Calculations on ScTiN<sub>2</sub> (R-3m) with r2SCAN, Reuss's bound at 300 K yield a bulk modulus (Reuss bound) at 300 K calculated with r²SCAN of 243.1 GPa.

Calculations on CoNiB (P4/mbm) with r2SCAN, Reuss's bound at 300 K yield a bulk modulus (Reuss bound) at 300 K calculated with r²SCAN of 256.5 GPa.

With r2SCAN+rVV10, Reuss's bound at 300 K, we obtain for HfTi2S6 (P-31m) a bulk modulus (Reuss bound) at 300 K calculated with r²SCAN of 27.0 GPa.

Calculations on Ba<sub>2</sub>OsO<sub>3</sub>N (Cmcm) with r2SCAN, Reuss's bound at 300 K yield a bulk modulus (Reuss bound) at 300 K calculated with r²SCAN of 117.6 GPa.

Calculations on BeWN<sub>2</sub> (R3m) with r2SCAN, Reuss's bound at 300 K yield a bulk modulus (Reuss bound) at 300 K calculated with r²SCAN of 296.6 GPa.

Experiment gives BiPO4 (monazite-type monoclinic (phase II), P21/c) a bulk modulus of 101 GPa (300 K, high-pressure powder XRD). With r2SCAN, Reuss's bound at 300 K, we obtain for BiPO<sub>4</sub> (P2<sub>1</sub>3) a bulk modulus (Reuss bound) at 300 K calculated with r²SCAN of 49.2 GPa.

With r2SCAN, Reuss's bound at 300 K, we obtain for NaTi3N4 (R-3m) a bulk modulus (Reuss bound) at 300 K calculated with r²SCAN of 171.1 GPa.

Calculations on Mg2MoO4 (Fd-3m) with r2SCAN, Reuss's bound at 300 K yield a bulk modulus (Reuss bound) at 300 K calculated with r²SCAN of 157.9 GPa.